Calculated properties

[a learned potential, on a structure that the potential relaxed and DFT didn't] trigonal Cs₂Te (caesium telluride) (No. 164): mean atomic volume of the structure optimised with a machine-learned potential and not with DFT = 51.15 Å³/atom, MLIP formation energy (MLIP-relaxed structure, no DFT relaxation) = -1.084 eV per atom, ΔE_MLIP vs. competing phases (MLIP-relaxed, not DFT-relaxed) = 119 meV per atom; vs measured: Cs2Te (Pnma): formation enthalpy -363 kJ/mol (at 298.15 K, by solution calorimetry)
[a learned potential, on a structure that the potential relaxed and DFT didn't] Li2VPO4F2 (C2): mean atomic volume of the structure optimised with a machine-learned potential and not with DFT = 9.67 Å³/atom, MLIP formation energy (MLIP-relaxed structure, no DFT relaxation) = -2.851 eV per atom, ΔE_MLIP vs. competing phases (MLIP-relaxed, not DFT-relaxed) = 11 meV per atom
[a learned potential, on a structure that the potential relaxed and DFT didn't] tetragonal CsHgCoF₆ (No. 131): mean atomic volume of the structure optimised with a machine-learned potential and not with DFT = 17.02 Å³/atom, MLIP formation energy (MLIP-relaxed structure, no DFT relaxation) = -2.085 eV per atom, ΔE_MLIP vs. competing phases (MLIP-relaxed, not DFT-relaxed) = 88 meV per atom
[a learned potential, on a structure that the potential relaxed and DFT didn't] rhombohedral Li₆Dy₄S₉ (No. 160): mean atomic volume of the structure optimised with a machine-learned potential and not with DFT = 19.49 Å³/atom, MLIP formation energy (MLIP-relaxed structure, no DFT relaxation) = -1.998 eV per atom, ΔE_MLIP vs. competing phases (MLIP-relaxed, not DFT-relaxed) = 37 meV per atom
[a learned potential, on a structure that the potential relaxed and DFT didn't] Li2Be11H24 (P-4): mean atomic volume of the structure optimised with a machine-learned potential and not with DFT = 8.02 Å³/atom, MLIP formation energy (MLIP-relaxed structure, no DFT relaxation) = -0.141 eV per atom, ΔE_MLIP vs. competing phases (MLIP-relaxed, not DFT-relaxed) = 17 meV per atom
[a learned potential, on a structure that the potential relaxed and DFT didn't] InHfTaO6 (P-1): mean atomic volume of the structure optimised with a machine-learned potential and not with DFT = 11.36 Å³/atom, MLIP formation energy (MLIP-relaxed structure, no DFT relaxation) = -3.029 eV per atom, ΔE_MLIP vs. competing phases (MLIP-relaxed, not DFT-relaxed) = 49 meV per atom
[a learned potential, on a structure that the potential relaxed and DFT didn't] rhombohedral Li₄Ni₃GaGe₂ (No. 160): mean atomic volume of the structure optimised with a machine-learned potential and not with DFT = 12.39 Å³/atom, MLIP formation energy (MLIP-relaxed structure, no DFT relaxation) = -0.385 eV per atom, ΔE_MLIP vs. competing phases (MLIP-relaxed, not DFT-relaxed) = 21 meV per atom
[a learned potential, on a structure that the potential relaxed and DFT didn't] Sr2SiSe4 (Ama2): mean atomic volume of the structure optimised with a machine-learned potential and not with DFT = 27.83 Å³/atom, MLIP formation energy (MLIP-relaxed structure, no DFT relaxation) = -1.620 eV per atom, ΔE_MLIP vs. competing phases (MLIP-relaxed, not DFT-relaxed) = 6 meV per atom
[a learned potential, on a structure that the potential relaxed and DFT didn't] monoclinic WO₂Cl (No. 5): mean atomic volume of the structure optimised with a machine-learned potential and not with DFT = 16.28 Å³/atom, MLIP formation energy (MLIP-relaxed structure, no DFT relaxation) = -1.751 eV per atom, ΔE_MLIP vs. competing phases (MLIP-relaxed, not DFT-relaxed) = 63 meV per atom
[a learned potential, on a structure that the potential relaxed and DFT didn't] triclinic Sm₃Fe₃WO₁₂ (No. 1): mean atomic volume of the structure optimised with a machine-learned potential and not with DFT = 12.05 Å³/atom, MLIP formation energy (MLIP-relaxed structure, no DFT relaxation) = -2.666 eV per atom, ΔE_MLIP vs. competing phases (MLIP-relaxed, not DFT-relaxed) = 87 meV per atom
[a learned potential, on a structure that the potential relaxed and DFT didn't] trigonal Li₈Ga₃B (No. 156): mean atomic volume of the structure optimised with a machine-learned potential and not with DFT = 14.10 Å³/atom, MLIP formation energy (MLIP-relaxed structure, no DFT relaxation) = -0.063 eV per atom, ΔE_MLIP vs. competing phases (MLIP-relaxed, not DFT-relaxed) = 200 meV per atom
[a learned potential, on a structure that the potential relaxed and DFT didn't] orthorhombic Gd₂OsO₇ (No. 63): mean atomic volume of the structure optimised with a machine-learned potential and not with DFT = 14.79 Å³/atom, MLIP formation energy (MLIP-relaxed structure, no DFT relaxation) = -2.331 eV per atom, ΔE_MLIP vs. competing phases (MLIP-relaxed, not DFT-relaxed) = 43 meV per atom
[a learned potential, on a structure that the potential relaxed and DFT didn't] ZnCo2O4 (P2/m): mean atomic volume of the structure optimised with a machine-learned potential and not with DFT = 9.38 Å³/atom, MLIP formation energy (MLIP-relaxed structure, no DFT relaxation) = -1.371 eV per atom, ΔE_MLIP vs. competing phases (MLIP-relaxed, not DFT-relaxed) = 183 meV per atom
[a learned potential, on a structure that the potential relaxed and DFT didn't] monoclinic Cs₂CuBeF₆ (No. 11): mean atomic volume of the structure optimised with a machine-learned potential and not with DFT = 18.89 Å³/atom, MLIP formation energy (MLIP-relaxed structure, no DFT relaxation) = -2.830 eV per atom, ΔE_MLIP vs. competing phases (MLIP-relaxed, not DFT-relaxed) = 64 meV per atom
[a learned potential, on a structure that the potential relaxed and DFT didn't] monoclinic CuMnH₂F₆ (No. 14): mean atomic volume of the structure optimised with a machine-learned potential and not with DFT = 11.64 Å³/atom, MLIP formation energy (MLIP-relaxed structure, no DFT relaxation) = -2.077 eV per atom, ΔE_MLIP vs. competing phases (MLIP-relaxed, not DFT-relaxed) = 45 meV per atom
[a learned potential, on a structure that the potential relaxed and DFT didn't] tetragonal Li₃Cu₅Al₂Si₂ (No. 115): mean atomic volume of the structure optimised with a machine-learned potential and not with DFT = 12.41 Å³/atom, MLIP formation energy (MLIP-relaxed structure, no DFT relaxation) = -0.200 eV per atom, ΔE_MLIP vs. competing phases (MLIP-relaxed, not DFT-relaxed) = 25 meV per atom
[a learned potential, on a structure that the potential relaxed and DFT didn't] monoclinic Na₄Si₅N₈ (No. 5): mean atomic volume of the structure optimised with a machine-learned potential and not with DFT = 10.83 Å³/atom, MLIP formation energy (MLIP-relaxed structure, no DFT relaxation) = -1.006 eV per atom, ΔE_MLIP vs. competing phases (MLIP-relaxed, not DFT-relaxed) = 39 meV per atom
[a learned potential, on a structure that the potential relaxed and DFT didn't] CuGaF6 (P-31c): mean atomic volume of the structure optimised with a machine-learned potential and not with DFT = 10.54 Å³/atom, MLIP formation energy (MLIP-relaxed structure, no DFT relaxation) = -2.130 eV per atom, ΔE_MLIP vs. competing phases (MLIP-relaxed, not DFT-relaxed) = 25 meV per atom
[a learned potential, on a structure that the potential relaxed and DFT didn't] Li2Cu2GaGe (P3m1): mean atomic volume of the structure optimised with a machine-learned potential and not with DFT = 13.27 Å³/atom, MLIP formation energy (MLIP-relaxed structure, no DFT relaxation) = -0.167 eV per atom, ΔE_MLIP vs. competing phases (MLIP-relaxed, not DFT-relaxed) = 101 meV per atom
[a learned potential, on a structure that the potential relaxed and DFT didn't] orthorhombic Na₂LiBiF₆ (No. 59): mean atomic volume of the structure optimised with a machine-learned potential and not with DFT = 11.99 Å³/atom, MLIP formation energy (MLIP-relaxed structure, no DFT relaxation) = -2.767 eV per atom, ΔE_MLIP vs. competing phases (MLIP-relaxed, not DFT-relaxed) = 32 meV per atom
[a learned potential, on a structure that the potential relaxed and DFT didn't] orthorhombic La₂CeO₅ (No. 55): mean atomic volume of the structure optimised with a machine-learned potential and not with DFT = 14.35 Å³/atom, MLIP formation energy (MLIP-relaxed structure, no DFT relaxation) = -3.756 eV per atom, ΔE_MLIP vs. competing phases (MLIP-relaxed, not DFT-relaxed) = 19 meV per atom
[a learned potential, on a structure that the potential relaxed and DFT didn't] monoclinic K₂LiBe₃P₃ (No. 11): mean atomic volume of the structure optimised with a machine-learned potential and not with DFT = 18.55 Å³/atom, MLIP formation energy (MLIP-relaxed structure, no DFT relaxation) = -0.528 eV per atom, ΔE_MLIP vs. competing phases (MLIP-relaxed, not DFT-relaxed) = 74 meV per atom
[a learned potential, on a structure that the potential relaxed and DFT didn't] orthorhombic Sr₃TiO₅ (No. 71): mean atomic volume of the structure optimised with a machine-learned potential and not with DFT = 14.41 Å³/atom, MLIP formation energy (MLIP-relaxed structure, no DFT relaxation) = -3.239 eV per atom, ΔE_MLIP vs. competing phases (MLIP-relaxed, not DFT-relaxed) = 79 meV per atom
[a learned potential, on a structure that the potential relaxed and DFT didn't] LiNbN2 (P63/mmc): mean atomic volume of the structure optimised with a machine-learned potential and not with DFT = 10.20 Å³/atom, MLIP formation energy (MLIP-relaxed structure, no DFT relaxation) = -0.690 eV per atom, ΔE_MLIP vs. competing phases (MLIP-relaxed, not DFT-relaxed) = 312 meV per atom
[a learned potential, on a structure that the potential relaxed and DFT didn't] orthorhombic Y₃BO₆ (yttrium oxyborate) (No. 36): mean atomic volume of the structure optimised with a machine-learned potential and not with DFT = 12.02 Å³/atom, MLIP formation energy (MLIP-relaxed structure, no DFT relaxation) = -3.674 eV per atom, ΔE_MLIP vs. competing phases (MLIP-relaxed, not DFT-relaxed) = 80 meV per atom
[a learned potential, on a structure that the potential relaxed and DFT didn't] rhombohedral Li₃OF (No. 166): mean atomic volume of the structure optimised with a machine-learned potential and not with DFT = 9.51 Å³/atom, MLIP formation energy (MLIP-relaxed structure, no DFT relaxation) = -2.483 eV per atom, ΔE_MLIP vs. competing phases (MLIP-relaxed, not DFT-relaxed) = 60 meV per atom
[a learned potential, on a structure that the potential relaxed and DFT didn't] triclinic TlPdSb₂O₈ (No. 2): mean atomic volume of the structure optimised with a machine-learned potential and not with DFT = 11.83 Å³/atom, MLIP formation energy (MLIP-relaxed structure, no DFT relaxation) = -1.163 eV per atom, ΔE_MLIP vs. competing phases (MLIP-relaxed, not DFT-relaxed) = 41 meV per atom
[a learned potential, on a structure that the potential relaxed and DFT didn't] monoclinic NiFeVO₅ (No. 15): mean atomic volume of the structure optimised with a machine-learned potential and not with DFT = 11.82 Å³/atom, MLIP formation energy (MLIP-relaxed structure, no DFT relaxation) = -1.869 eV per atom, ΔE_MLIP vs. competing phases (MLIP-relaxed, not DFT-relaxed) = 60 meV per atom
[a learned potential, on a structure that the potential relaxed and DFT didn't] monoclinic Cs₂NiPO₅ (No. 11): mean atomic volume of the structure optimised with a machine-learned potential and not with DFT = 17.53 Å³/atom, MLIP formation energy (MLIP-relaxed structure, no DFT relaxation) = -2.036 eV per atom, ΔE_MLIP vs. competing phases (MLIP-relaxed, not DFT-relaxed) = 80 meV per atom
[a learned potential, on a structure that the potential relaxed and DFT didn't] cubic RbNaZrF₆ (No. 216): mean atomic volume of the structure optimised with a machine-learned potential and not with DFT = 17.43 Å³/atom, MLIP formation energy (MLIP-relaxed structure, no DFT relaxation) = -3.609 eV per atom, ΔE_MLIP vs. competing phases (MLIP-relaxed, not DFT-relaxed) = 25 meV per atom
[a learned potential, on a structure that the potential relaxed and DFT didn't] monoclinic Li₃BO₃ (lithium orthoborate) (No. 7): mean atomic volume of the structure optimised with a machine-learned potential and not with DFT = 9.00 Å³/atom, MLIP formation energy (MLIP-relaxed structure, no DFT relaxation) = -2.472 eV per atom, ΔE_MLIP vs. competing phases (MLIP-relaxed, not DFT-relaxed) = 67 meV per atom; vs measured: Li3BO3 (P21/c): volume 8.74 Å³/atom (diffraction)
[a learned potential, on a structure that the potential relaxed and DFT didn't] tetragonal La₂TiO₄S (No. 129): mean atomic volume of the structure optimised with a machine-learned potential and not with DFT = 15.27 Å³/atom, MLIP formation energy (MLIP-relaxed structure, no DFT relaxation) = -3.414 eV per atom, ΔE_MLIP vs. competing phases (MLIP-relaxed, not DFT-relaxed) = 40 meV per atom